First-principles data

formula, symmetry, functional, result, measured
Au2 Cd1 Ce1, Fm-3m, r²SCAN, density 11.93 g/cm³; energy above competing phases -11 meV/atom; cohesive energy 3.63 eV/atom; states at Fermi level 0.86 per eV per atom, -
Ge1 O6 Sr2 Tc1, P2/c, r²SCAN, net moment 0.00 μB/atom, -
olivine Co2SiO4, -, r2SCAN+U, volume 10.6 Å³/atom, "volume = 10.51 Å³/atom (55 K, diffraction)"
Na1 Se2 Y1, R-3m, HSE06, calculated least direct gap 3.75 eV; density 4.37 g/cm³; energy above competing phases -138 meV/atom, -